Task: estimate the DFT (r2SCAN) result for a (221)-oriented surface of A15 Ta$_{3}$Au.
Answer: vacuum work function 4.03 eV

Q: What does DFT (r2SCAN) give for Bi2O5 [C2/c] (no spin)?
A: The theoretical band gap is 0.00 eV.

Q: What does r2SCAN, from the Fermi surface give for Hf3Co8Cu [Cmcm]?
A: The mean plasma energy ħω_p is 2.54 eV.

Task: estimate the DFT (r2SCAN) result for the (10-1) surface of Cu5Au4Al [P-1].
Answer: vacuum work function 4.76 eV

Task: estimate the DFT (r2SCAN) result for a (301)-oriented surface of Cu8 Si1 [I4/mmm, No. 139].
Answer: vacuum work function 4.90 eV

Q: What does DFT (r2SCAN) give for La2 Rh4 Sb3 Sn1 [P$\bar{4}$m2, No. 115] (remark: the magnetic order is undecided)?
A: The net spin moment is 0.08 μB/atom.

Task: estimate the DFT (r2SCAN) result for B1 NbO.
Answer: atomic volume 11.3 Å³ per atom
As measured, NbO (Pm-3m) has a volume of 12.44 Å³/atom (diffraction).

Task: estimate the DFT (r2SCAN) result for a (010)-oriented surface of Co2 Hg1 Y6 [Immm, No. 71] (remark: perhaps lowered by a distortion).
Answer: E$_{surf}$ 1.08 J m⁻²

Task: estimate the DFT (r2SCAN) result for Au1 Bi1 O2 [P2$_{1}$/m, No. 11].
Answer: net spin moment 0.00 μB/atom

Task: estimate the DFT (r2SCAN) result for CaPrAlO4 [Cmcm].
Answer: crystallographic density D$_{x}$ 5.44 g/cm^3 and signed distance to the hull of all other phases (positive above) 25 meV per atom

Task: estimate the DD-RSH-CAM, as a correction to r2SCAN+rVV10 result for the (001) surface of Zn2GeSiN4 [P21].
Answer: ionisation energy (DD-RSH-CAM) 7.41 eV and EA (DD-RSH-CAM) 2.57 eV

Task: estimate the DFT (PBEsol) result for the (11-21) surface of YRu3Si2 [P6/mmm].
Answer: E$_{surf}$ 2.03 J m⁻²